Calculated properties

1. PtAsF, freestanding sheet: PBEsol softest optical mode frequency at q = 0 (negative if unstable) 175.4 cm^-1
2. Al3NPAs in P3m1, No. 156: PBEsol volume 18 Å^3/atom
3. W3V2Ta in Cmmm, No. 65: LDA unit-cell edge length a 3.101 angstrom, b lattice parameter 4.449 angstrom, lattice constant c 12.88 angstrom, density ρ 15.59 g/cm³, average nearest-neighbor distance 2.606 angstrom, shortest V–neighbor distance in the first coordination shell 2.585 angstrom
4. ordered Ba0.25Sr0.75F2 in R-3m, No. 166: PBEsol (remark: doubtful) mh* (harmonic average over directions) 2.857 m_e
5. B1 ZnS: revPBE (remark: doubtful: the gap is so narrow that the bands may be crossed or inverted) calculated Eg^dir 2.413 eV [measured: ZnS (sphalerite, F-43m): band gap 3.54 eV (298 K)]
6. B3PAsSb in P3m1: PBEsol+D3(BJ) mh* (harmonic average over directions) 0.268 m_e
7. L12 MnPt3 in Pm-3m: BLYP softest optical mode frequency at q = 0 (negative if unstable) 88.91 cm^-1
8. cubic NbKO3, +2% biaxial strain in the (001) plane: MACE-MPA-0 (machine-learned potential) strain energy Es 11.82 meV atom⁻¹, average in-plane stress (tensile positive) 6.808 GPa
9. ordered ZnTe0.75Se0.25 in P-43m, No. 215: Stillinger-Weber (force field) longitudinal sound velocity vl (polycrystalline) 4.202 km/s, transverse acoustic velocity vT in polycrystalline form 2.147 km/s, Debye temperature from elastic constants 239.1 K
10. ordered Sn0.125Si0.875 in P-43m, No. 215, +0.5% biaxial strain in the (001) plane: GFN1-xTB (tight binding) volume 23 Å^3/atom
11. Cs2SiF6 in Fm-3m, No. 225, +1% uniaxial strain along [111]: r2SCAN+D3(BJ) volume 19 Å^3/atom [measured: unstrained Cs2SiF6 (Fm-3m): volume 19.52 Å³/atom (diffraction)]
12. Nb: MACE-MPA-0 (machine-learned potential) C11 233.2 GPa, C12 120.1 GPa, C44 -16.70 GPa [measured: C11 246 GPa (cubic, single crystal, 298 K), C12 132 GPa (bcc), C44 28.2 GPa (bcc, single crystal, 298 K)]
13. Pt2Mo-type MoNi2 in Immm, -1% biaxial strain in the (001) plane: PBEsol largest Ni–ligand distance in the first coordination shell 2.607 angstrom, strain component in the direction normal to (001) 0.797 %
14. GaBP2 in R3m, No. 160: LDA C33 293.9 GPa, C44 76.27 GPa
15. rocksalt AlN: PBE energy difference ΔE with respect to the zincblende phase 140.3 meV atom⁻¹
16. cubic ZrSrO3: LDA isotropic shear modulus μ (Hill approximation) 98.62 GPa, Young's modulus E in the Hill approximation 249.4 GPa, C11 371.7 GPa, C12 78.76 GPa, C44 75.30 GPa [measured: ZrSrO3 (perovskite, Pnma): Young's modulus 169.5 GPa (ceramic, pressureless sintered, nanoindentation)]
17. PbRu4Si3 in R3, No. 146: MACE-MPA-0 (machine-learned potential) bulk elastic modulus 152 GPa
18. Zr2CN in Fd-3m: PBE volume 13 Å^3/atom
19. polar orthorhombic ZrO2: mBJ mh* (harmonic average over directions) 2.181 m_e
20. galena (PbS) in Fm-3m: GW (G0W0 from LDA) calculated Eg^dir 0.871 eV [measured: smallest direct gap 0.41 eV (rocksalt, 300 K)]
21. BiInRh2La in I4mm, No. 107: PET-OMat-S (machine-learned potential) volume 24 Å^3/atom
22. AuPd in R-3m, No. 166, +2.4% biaxial strain in the (0001) plane, other dimensions held: PBE softest optical mode frequency at q = 0 (negative if unstable) 77.27 cm^-1
23. YAH (AlYO3), -1.6% uniaxial strain along [1-100]: PBEsol mh* (harmonic average over directions) 1.173 m_e, strain energy Es 1.736 meV atom⁻¹, uniaxial tensile stress (negative in compression) -2.876 GPa
24. SnZrO4 in C2, No. 5, +0.5% biaxial strain in the (001) plane: r2SCAN unit-cell edge length a 10.56 angstrom, b lattice parameter 5.759 angstrom, lattice constant c 9.843 angstrom, density ρ 3.043 g/cm³, average nearest-neighbor distance 1.944 angstrom, shortest Zr–neighbor distance in the first coordination shell 1.952 angstrom